Simulation summary

| Formula | Symmetry | Theory | Shear modulus [GPa] | Young's modulus [GPa] | Poisson ratio | Density [g/cm³] | Hydrostatic bulk modulus [GPa] | Universal anisotropy index | expt. |
|---|---|---|---|---|---|---|---|---|---|
| Sc2Mg2Ag2AuZn | #115 | r2SCAN | 36.2 | 95.1 | 0.31 | 6.96 | 84.6 | 1.5 | - |
| LaHfNbN3 | #11 | r2SCAN | 119 | 303 | 0.27 | 9.44 | 221 | 0.29 | - |
| LaRhZnGe2 | #119 | r2SCAN | 43.9 | 116 | 0.32 | 7.93 | 108 | 0.10 | - |
| CaSc4Pd5 | #123 | r2SCAN | 38.1 | 102 | 0.33 | 6.70 | 100 | 0.10 | - |
| iron tetraboride | #194 | r2SCAN | 207 | 487 | 0.17 | 4.60 | 248 | 0.06 | FeB4 (orthorhombic Pnnm): bulk modulus = 252 GPa (300 K, single crystal X-ray diffraction in diamond anvil cell) |
| Co3OF5 | #2 | r²SCAN+U | 40.4 | 109 | 0.35 | 4.71 | 121 | 2.8 | - |
| NbRhPt | #63 | r2SCAN | 94.5 | 251 | 0.33 | 14 | 244 | 0.82 | - |
| CrRhZnGa | #216 | r2SCAN | 69.4 | 181 | 0.31 | 8.79 | 156 | 2.5 | - |
| CaB2Se6 | Cmce | r²SCAN+rVV10 | 13.2 | 34.2 | 0.30 | 4.22 | 23.4 | 2.6 | - |
| Y3MnS6 | #36 | r2SCAN | 23.6 | 63.3 | 0.34 | 3.73 | 67.4 | 1.4 | - |
| Tl2Pt2O7 | #227 | r2SCAN | 93.4 | 242 | 0.30 | 11.4 | 199 | 0.00 | - |
| YTaB4 | #191 | r2SCAN | 226 | 512 | 0.13 | 8.39 | 232 | 0.17 | - |
| Co2NiIrGa4 | #166 | r2SCAN | 71.1 | 189 | 0.33 | 10.7 | 182 | 0.82 | - |
| ordered Hf1.5Zr0.5Au | #99 | r2SCAN | 60.1 | 157 | 0.31 | 13.8 | 138 | 0.58 | - |
| ZnGa3ON3 | #1 | r2SCAN | 87.9 | 226 | 0.28 | 5.98 | 175 | 0.13 | - |
| CaCo4Ga8 | #139 | r2SCAN | 68.7 | 170 | 0.24 | 7.42 | 108 | 0.09 | - |
| ordered Ba0.5Sr0.5Mg5 | #47 | r2SCAN | 20.4 | 49.8 | 0.22 | 2.27 | 29.9 | 0.34 | - |
| scheelite calcium tungsten oxide | - | r2SCAN | 38.3 | 99.9 | 0.30 | 6.13 | 84.0 | 0.58 | shear modulus = 37 GPa, Young's modulus = 96 GPa, Poisson's ratio = 0.29, density = 6.12 g/cm³ (tetragonal, 293 K, X-ray density), bulk modulus = 77.28 GPa (tetragonal, 295 K, Hill average of measured adiabatic single-crystal elastic constants) |
| Tb2Cu(SO4)2(TeO3)2 | #2 | r2SCAN | 35.9 | 89.6 | 0.25 | 5.45 | 57.7 | 0.71 | - |
| CrIrSbO6 | P42nm | r²SCAN+U | 108 | 281 | 0.31 | 7.90 | 238 | 1.9 | - |
| PrY3S6 | #11 | r2SCAN | 35.8 | 92.8 | 0.30 | 4.16 | 75.3 | 0.25 | - |
| selenium | #154 | r²SCAN+rVV10 | 8.6 | 22.1 | 0.28 | 4.64 | 14.5 | 4.2 | Se (amorphous): Young's modulus = 10.3 GPa (293 K), Poisson's ratio = 0.33; Se (gray, P3121): shear modulus = 6.46 GPa; Se (hexagonal, P3121): bulk modulus = 9.27 GPa (piston displacement); Se (phase not stated): density = 4.79 g/cm³ (at STP) |
| Sc4Pd2ZnIn | R-3m | r2SCAN | 34.0 | 91.4 | 0.34 | 6.21 | 97.2 | 0.60 | - |
| Ca3Au2Si4 | #12 | r2SCAN | 40.3 | 102 | 0.27 | 5.36 | 68.1 | 0.66 | - |